First-principles data

Formula, Symmetry, Method, Result, lab value
MnFe2O3, P-4m2, r2SCAN+U, mass per unit volume 4.75 g/cm³, -
Ag2Mn3O8, C2/m, r2SCAN+U, E_form -1.30 eV/atom, -
CsTaN2, I-42d, HSEsol, E_form -1.02 eV/atom, -
Ac2NiReO6, P21/c, r2SCAN+U, atomic volume 13.0 A^3/atom, -
CsCoH8, I-4m2, r2SCAN meta-GGA, atomic volume 12.9 A^3/atom, -
YBi2O4Cl, P4/mmm, HSE06+D3, atomic volume 15.9 A^3/atom, volume 16.46 Å³/atom (diffraction)
Rb2Pt3S4, Fmmm, r2SCAN meta-GGA, atomic volume 25.4 A^3/atom, volume 25.59 Å³/atom (diffraction)
PbReO3, Pm-3m, r2SCAN linear response, energy width of the spin-wave dispersion from a linear-response (LR) calculation 295 meV; Curie-Weiss temperature from linear response -1128 K; spin-wave velocity (linear response) 101.7 km/s, -
KNaMn2O4, Pmmn, r2SCAN+U+rVV10, magnetic moment 0.00 μB/atom, -
copper manganese arsenide, Amm2, r2SCAN meta-GGA, E_form -0.10 eV/atom, -
Fe2O(PO4), I4_1md, r2SCAN+U, ferromagnetic stabilization energy relative to the lowest competing magnetic order -53 meV per magnetic atom, -
Gd2ReO5, P4/n, r2SCAN meta-GGA, magnetic moment 0.00 μB/atom, -
full-Heusler Ba2AuSb, -, r2SCAN meta-GGA, mass per unit volume 6.97 g/cm³; energy above the lowest-energy combination of other phases 16 meV atom⁻¹; atomization energy per atom 3.63 eV/atom, -
BiCrO4, I41/amd, r2SCAN meta-GGA, E_form -1.68 eV/atom, -
hexagonal GST225, -, r2SCAN+rVV10, mass per unit volume 6.32 g/cm³; atomization energy per atom 3.00 eV/atom, "density 6.441 g/cm³ (trigonal, X-ray density)"
LaPtCd, P-62m, r2SCAN meta-GGA, mass per unit volume 10.39 g/cm³; energy above the lowest-energy combination of other phases -13 meV atom⁻¹; atomization energy per atom 4.51 eV/atom; density of states at the Fermi level 0.75 per eV per atom, -